DFT results

compound & space group & case & theory & remark & result & lab value \\
\hline
SrCaHf2O6 (strontium calcium hafnium oxide) & I-42m & - & MACE-MPA-0 (machine-learned potential) & - & lowest q = 0 optical phonon frequency ν_opt (minus sign if imaginary) -127.2 cm-1 & - \\
intermetallic PtCuAl2 & P3m1 & - & PBEsol & - & basal-plane ρλ 8.990 10⁻¹⁶ Ω m²; bulk resistivity × MFP, c direction 9.700 10⁻¹⁶ Ω m² & - \\
α-chromic oxide & - & - & LDA & doubtful & theoretical minimum vertical band gap 0.769 eV & Cr2O3 (corundum, R-3c): smallest direct gap = 3.2 eV (film, 300 K, UV-Vis-IR absorption) \\
rutile stannic oxide & P4_2/mnm & - & PBEsol & - & theoretical VBM–CBM gap 0.9 eV & band gap = 3.5 eV (rutile) \\
B2 IrAl & Pm-3m & - & SevenNet-0 (machine-learned potential) & without LO-TO splitting & highest phonon wavenumber at q = 0 (without LO–TO splitting) 187 cm-1 & - \\
Na6ZnSn2 & C2/m & -1.6% biaxial strain in the (010) plane & r²SCAN & - & cell parameter a 9.841 Å; unit-cell parameter b 5.471 Å; lattice parameter c 9.136 Å; calculated density 3.005 g/cm3; average nearest-neighbour interatomic distance 2.942 Å; shortest center-to-vertex distance in the Zn coordination polyhedron 2.550 Å & Na6ZnSn2 (C2/m): a = 10.077, b = 5.473, c = 9.316 Å (single crystal, 293 K, single-crystal X-ray diffraction, on the paper's own axes) \\
Zr2SSeTe2 & P3m1 & - & rev-vdW-DF2 & - & theoretical VBM–CBM gap 0.0 eV & - \\
Zn4S3O & Cm & - & PBEsol & - & formation enthalpy -0.9 eV/atom & - \\
InGa3P4 (indium gallium phosphide) & R3m & - & PBEsol & - & cell parameter a 3.918 Å; lattice parameter c 38.56 Å; calculated density 4.352 g/cm3; average nearest-neighbour interatomic distance 2.371 Å & - \\
4H-silicon carbide & - & +2.4% uniaxial strain parallel to [1-100] & PW91 & - & volume 11 Å³ per atom & unstrained SiC (R3m): volume = 10.36 Å³/atom (diffraction) \\
Cd2FeClBr5 & P3m1 & - & rev-vdW-DF2+U & - & N(E) within ~0.2 eV of E_F 0.326 states/eV per atom; spin polarisation near the Fermi level -100 %; largest single-site spin moment (m_max) 3.681 Bohr magnetons & - \\
lithium ditungstate & P-1 & +1% isotropic strain within the (001) plane & PET-OMat-S (machine-learned potential) & - & strain energy E_s 1.008 meV atom⁻¹; average in-plane stress (tensile positive) 1.178 GPa & - \\
PdAu & R-3m & -0.5% biaxial strain in the (0001) plane & PET-MAD-S 1.6 (machine-learned potential) & - & strain energy E_s 0.443 meV atom⁻¹; average in-plane stress (tensile positive) -0.851 GPa & - \\
CoZnO2 (cobalt zinc oxide) & P3m1 & - & PBEsol & not the ground state & ⟨v_F⟩ 1.033 10⁵ m/s; largest single-site spin moment (m_max) 2.462 Bohr magnetons & - \\
TaNbV2O10 (tantalum niobium vanadium oxide) & Pm & +2.25% shear, axes [010] and [100] & PBE & - & average nearest-neighbour interatomic distance 1.774 Å; shortest center-to-vertex distance in the V coordination polyhedron 1.596 Å; longest V bond length in the first coordination shell 1.757 Å & - \\
InGaAl4N6 (indium gallium aluminum nitride) & P3m1 & - & PBEsol & - & cell parameter a 3.185 Å; lattice parameter c 15.57 Å; calculated density 4.570 g/cm3; average nearest-neighbour interatomic distance 1.914 Å & - \\